Calculated properties

1. CaCrCoC2 [I-4m2]: DFT-PBEsol bulk modulus 116 GPa
2. Lu3CuO6 [P-1]: MACE-MPA-0 (machine-learned potential) bulk modulus 156 GPa
3. Hf2Ir3CuSi4 [P-4m2]: DFT-r2SCAN bulk modulus 204 GPa
4. PtSi4 [Ccce]: SevenNet-l3i5 (machine-learned potential) bulk modulus 118 GPa
5. Hf6MoCu [Pmmm], in the Ti6MoCu lattice: DFT-PBEsol bulk modulus 255 GPa
6. Cu3Li [Pm-3m]: DFT (LDA) bulk modulus 137 GPa
7. CrMo3C2N2 [P3m1]: DFT-r2SCAN bulk modulus 362 GPa
8. BaRu2SiP [I4mm]: DFT-PBEsol bulk modulus 82 GPa
9. Ti2FeIr2CuGa2 [I-4]: PET-OMat-S (machine-learned potential) bulk modulus 182 GPa
10. Ta5Mo2 [C2/m]: DFT-r2SCAN bulk modulus 220 GPa
11. YCu4Ga [Cmmm]: DFT-PBEsol bulk modulus 122 GPa
12. SrNiBr6 [R-3]: PET-OMat-S (machine-learned potential) bulk modulus 21 GPa
13. MgCdBe2Te4 [P3m1]: DFT-r2SCAN bulk modulus 46 GPa
14. Nb7Mn [I4/mmm]: DFT-r2SCAN bulk modulus 183 GPa
15. PtCuAl2 [Imm2]: MACE-MPA-0 (machine-learned potential) bulk modulus 141 GPa
16. Ti3TaC3 [Cmcm]: DFT-r2SCAN bulk modulus 236 GPa
17. MnCo2In3 [P4/mmm]: SevenNet-0 (machine-learned potential) bulk modulus 102 GPa
18. Au3NbS2Se2 [Cmm2]: DFT-PBEsol bulk modulus 40 GPa
19. Zr3Pd [Pm-3n]: SevenNet-0 (machine-learned potential) bulk modulus 119 GPa
20. In2BiS [R-3m]: DFT-r2SCAN bulk modulus 54 GPa
21. CuNbO3 [C2/m]: DFT-r2SCAN bulk modulus 55 GPa
22. PbSn2MgS4 [P2/m]: PET-OMAD-S (machine-learned potential) bulk modulus 62 GPa
23. Mn2Mo2Cr3Ru [Pmmm]: MACE-MPA-0 (machine-learned potential) bulk modulus 196 GPa
24. Ge3Si2C [P3m1]: PET-OMAD-S (machine-learned potential) bulk modulus 91 GPa
25. PbHg5Se6 [C2/m]: DFT-PBEsol bulk modulus 65 GPa
26. Rb2SrZn2S4 [C2/m]: DFT-PBEsol bulk modulus 27 GPa
27. Pd5AuBi4 [Immm]: MACE-MPA-0 (machine-learned potential) bulk modulus 85 GPa
28. PbHg3STe3 [R3m]: SevenNet-0 (machine-learned potential) bulk modulus 30 GPa
29. CGe8Si3 [P3m1]: MACE-MPA-0 (machine-learned potential) bulk modulus 75 GPa
30. Hg2GeSiAs4 [Fmm2]: PET-OMat-S (machine-learned potential) bulk modulus 54 GPa
31. MoCo2Pt [I4/mmm]: EAM (force field) (remark: doubtful) bulk modulus 181 GPa
32. tantalum disilicide [Cmcm]: DFT-HSE06 bulk modulus 172 GPa [lab value: TaSi2 (P6422): bulk modulus 192.5 GPa (295 K, resonant ultrasound spectroscopy)]